Calculated properties

## (110)-oriented CdSiBi2 surface in I-42d, no. 122, film thickness 6.9 Å
GGA-PBEsol results
E_surf: 0.38 J/m^2

## Nb2Ti2CN3 in Cmmm, neutral N vacancy (next to 2 Nb and 4 Ti), 32-atom cell, from the pure elements
SevenNet-0 (machine-learned potential) results
defect formation energy: 1.96 eV

## (10-10)-oriented wurtzite mercury(II) telluride surface, film thickness 12.0 Å
GGA-PBEsol results
ionization potential (IP): 4.88 eV
observed: HgTe (F-43m): ionisation energy = 5.5 eV (photoelectric threshold)

## tetradymite-type Bi2Se2Te, two-dimensional structure, layer count 1
PBE+D3(BJ) results
average distance from each atom to its closest neighbor: 2.941 angstrom
vertical distance between the top and bottom atoms: 7.320 angstrom
length of lattice vector a: 4.200 angstrom

## WRuSi (tungsten ruthenium silicide) in P31m, no. 157, neutral W vacancy, 27-atom host supercell, chemical potentials taken from the elemental phases
rev-vdW-DF2 results
remark: doubtful: it includes the strain energy of another functional's geometry
defect formation energy: 1.27 eV

## Al2NP in P3m1, under -2% of biaxial strain in the (0001) plane (on the ordered crystal's own axes)
HSE results
theoretical gap between the highest occupied and lowest unoccupied levels: 0.000 eV

## (001)-oriented orthorhombic strontium difluoride surface, film thickness 3.7 Å
LDA results
EA: 0.94 eV

## Cs2Au2Br3Cl3 in Fmm2, (110) surface, 4.0 Å film
GGA-PBE results
remark: doubtful: the k-mesh, or the interpolation on it, may be too coarse
average distance from each atom to its closest neighbor: 2.623 angstrom
minimum interatomic distance: 2.328 angstrom

## InGa3As4 (indium gallium arsenide) in Amm2, no. 38
GGA-PBEsol results
length of lattice vector a: 4.092 angstrom
cell length b: 8.195 angstrom
c-axis lattice parameter: 11.59 angstrom

## (10-11)-oriented tripotassium phosphide surface in P63/mmc, no. 194, film thickness 8.9 Å
PBE+D3 results
EA: 2.13 eV

## Al4AsP3 in P-43m, no. 215
GGA-PBE results
remark: doubtful: it includes the strain energy of another functional's geometry
mixing energy relative to AlAs and AlP in the F-43m structure: 5.839 meV per atom

## half-Heusler lithium zinc phosphide
GGA-PBE results
static dielectric constant: 16.2
observed: static permittivity = 9.6 (zincblende)

## alpha-quartz-type gallium(III) arsenate in P3121, no. 152
LDA results
remark: doubtful
hole effective mass (harmonic mean over directions): 3.402 m_e

## Ga2NP in P3m1, (11-20) surface, 3.6 Å film
GGA-PBEsol results
ionization potential (IP): 5.38 eV

## (10-10)-oriented indium metal surface in P63/mmc, no. 194, film thickness 5.8 Å
GGA-PBEsol results
workfunction: 4.08 eV
observed: In (tetragonal, I4/mmm): work function = 4.12 eV

## orthorhombic ZnSiN2 in Pna21
PBEsol+D3 results
remark: doubtful: it includes the strain energy of another functional's geometry
formation enthalpy: -0.94 eV atom⁻¹

## (010)-oriented ditantalum pentoxide surface in Cmmm, no. 65, film thickness 13.0 Å
GGA-PBEsol results
theoretical E_gap: 0.88 eV
observed: bulk Ta2O5 (phase not stated): band gap = 4.2 eV (300 K)

## tetragonal tungsten silicide, substitutional vanadium impurity at the W site, doped with 20% vanadium
GGA-PBE results
length of lattice vector a: 3.216 angstrom
c-axis lattice parameter: 7.867 angstrom
average nearest-neighbor distance at the 10-coordinate dopant site: 2.590 angstrom
volume change per atom: -1.099 %

## CdAs (cadmium arsenide) in Pbca, no. 61, (001) surface plane, film thickness 8.0 Å
LDA results
ionization potential (IP): 4.76 eV

## beryllium aluminium oxide in P21/m, no. 11
HSE06+D4 results
theoretical E_gap: 6.10 eV
observed: BeAl2O4 (Pnma): band gap = 9.0 eV (single crystal, 300 K, estimate from VUV reflection and luminescence excitation spectra)

## (110)-oriented intermetallic MnFeNi2 surface in Pmmm, no. 47, film thickness 6.3 Å
GGA-PBE results
net spin moment: 1.99 Bohr magnetons per atom

## (11-20)-oriented palladium monoselenide surface in P63/mmc, no. 194, film thickness 5.7 Å
r²SCAN results
remark: doubtful: it includes the strain energy of another functional's geometry
E_surf: 0.56 J/m^2

## Mo2S3Se in P21/m, no. 11, two-dimensional structure, 2-layer slab
HSE06@PBE results
EA: 3.57 eV

## TiMo3C2N2 in P3m1, no. 156
HSEsol results
net spin moment: 0.10 Bohr magnetons per atom

## defect chalcopyrite zinc gallium telluride in I-4, no. 82
GGA-PBE results
length of lattice vector a: 6.066 angstrom
c-axis lattice parameter: 12.03 angstrom
observed: a = 5.937, c = 11.87 Å (defect chalcopyrite, 298 K, structure uncertain)

## FePd3 in Pmmm
GGA-PBE results
net spin moment: 1.01 Bohr magnetons per atom
observed: FePd3 (Pm-3m): saturation moment per atom = 1.147 μB (experimental moment per unit cell)

## titanium(II) selenide in Pnma, no. 62
PET-OMat-S (machine-learned potential) results
average volume per atom: 17.6 A^3/atom
observed: volume = 17.56 Å³/atom (diffraction)

## Mg2SSe in P-4m2, no. 115, substitutional Sb impurity at the Se site, site fraction 1/8
revTPSS results
net spin magnetization integrated over the cell: 1 Bohr magnetons
highest spin moment of any atom: 0.271 Bohr magnetons

## MgZn3O4 (magnesium zinc oxide) in P3m1, no. 156, substitutional Mn impurity at the Zn site (site 3 of 3), site fraction 1/12
TPSS results
net spin magnetization integrated over the cell: 1.062 Bohr magnetons
highest spin moment of any atom: 1.029 Bohr magnetons

## SiGe in Cmc21, no. 36
LDA results
remark: doubtful: it includes the strain energy of another functional's geometry
ΔH_mix from the P63/mmc end members Si and Ge: 20.18 meV per atom

## (001)-oriented rock salt nickelous oxide surface, film thickness 6.1 Å
GGA-PBEsol results
remark: doubtful
electronic density of states near the Fermi level (within about 0.2 eV): 0.954 states/eV per atom

## (010)-oriented LaAsTe surface in Pnma, no. 62, film thickness 8.3 Å
r²SCAN results
theoretical direct band gap: 0.911 eV